DFT results

Task: estimate the r²SCAN+rVV10 result for trisulfur dichloride [C2].
Answer: cell volume per atom 28 A^3/atom

Task: estimate the DFT-PBE result for MoZr7 [Im-3m].
Answer: cell volume per atom 22 A^3/atom

Task: estimate the DFT-r2SCAN result for Ag2HgI4 [P21].
Answer: cell volume per atom 38 A^3/atom
In the lab, Ag2HgI4 (I-4) shows a volume of 36.01 Å³/atom (diffraction).

Q: What does DFT-r2SCAN give for orthorhombic Y2TiO5 [Pnma]?
A: The cell volume per atom is 13 A^3/atom.